Crystal & Symmetry & Method & Result & measured \\
\hline
Tl2Ag2CdF6 & No. 12 & DFT (r2SCAN) & energy spacing of the two uppermost valence bands 0.37 eV & - \\
Hf3Pd2AuAl3 & P-62m & DFT (r2SCAN) & R(450 nm) 59 %; R(550 nm) 53 %; R(633 nm) 55 %; R(650 nm) 55 % & - \\
K2Ce2S5 & No. 64 & r2SCAN+rVV10 & second-order elastic constant C11 76.8 GPa; second-order elastic constant C12 17.1 GPa; second-order elastic constant C13 17.4 GPa; second-order elastic constant C22 91.1 GPa; second-order elastic constant C23 50.9 GPa; second-order elastic constant C33 90.9 GPa & - \\
Sr2SnBi4 & P-4m2 & r2SCAN+rVV10 & Fermi-level DOS projected onto Sr 4d orbitals (per eV per Sr atom) 0.25; Fermi-level DOS projected onto Sn 5s orbitals (per eV per Sn atom) 0.025; Fermi-level DOS projected onto Sn 5p orbitals (per eV per Sn atom) 0.052; Fermi-level DOS projected onto Bi 6s orbitals (per eV per Bi atom) 0.019; Fermi-level DOS projected onto Bi 6p orbitals (per eV per Bi atom) 0.32 & - \\
HfZr6Zn5 & No. 71 & DFT (r2SCAN) & R(450 nm) 51 %; R(550 nm) 54 %; R(633 nm) 56 %; R(650 nm) 57 % & - \\
ordered BaTe0.8S0.2 & No. 71 & r2SCAN+rVV10 & bulk modulus B 34 GPa & - \\
Li2SeI6 & No. 148 & r2SCAN+rVV10 & hole effective mass in the ab plane 1.2 m_0; hole effective mass along the c axis 2.1 m_0 & - \\
Mg2Mn3O8 & No. 160 & r2SCAN+U & magnetic moment per atom 0.69 Bohr magnetons per atom & - \\
Ca2GaGeN & No. 11 & hybrid DFT (HSE06) & computed minimum vertical gap between the valence and conduction bands 1.30 eV; bandgap calculated with spin–orbit coupling (SOC) 0.41 eV & - \\
Ca4Ni3Zn & No. 25 & DFT (r2SCAN) & atomic volume 22.9 A^3/atom & - \\
Zn4Ga3Al & C2/m & DFT (r2SCAN) & unscreened intraband plasma energy 7.07 eV; lowest of the three principal unscreened plasma energies 6.41 eV; energy of the lowest plasmon mode 13.35 eV; negative of the ratio of the real to the imaginary part of the permittivity at 633 nm 0.91; opaque-surface solar absorptance α_sol 20 %; light transmittance τv of a 10 nm layer 9 % & - \\
CuAu3Zn8 & No. 69 & DFT (r2SCAN) & hyperbolic bandwidth 0.00 eV; average interband contribution to Im(ε) in the 800–2500 nm range 36 & - \\
S & No. 5 & r2SCAN+rVV10 & atomic volume 25.2 A^3/atom & S (Fddd): volume = 25.76 Å³/atom (298 K, diffraction) \\
HfTiSbAs & No. 187 & DFT (r2SCAN) & bandgap calculated with spin–orbit coupling (SOC) 0.00 eV & - \\
Y3Rh2PdSn3 & No. 189 & DFT (r2SCAN) & occupation n_4d per Y atom 2.1; occupied Y 4d band center relative to the Fermi level -2.37 eV; occupation n_4d per Rh atom 8.5; occupied Rh 4d band center relative to the Fermi level -2.21 eV; occupation n_4d per Pd atom 9.3; occupied Pd 4d band center relative to the Fermi level -3.76 eV & - \\
ordered CoAs0.25P0.75 & No. 6 & hybrid DFT (HSE06) & computed band gap 0.00 eV & - \\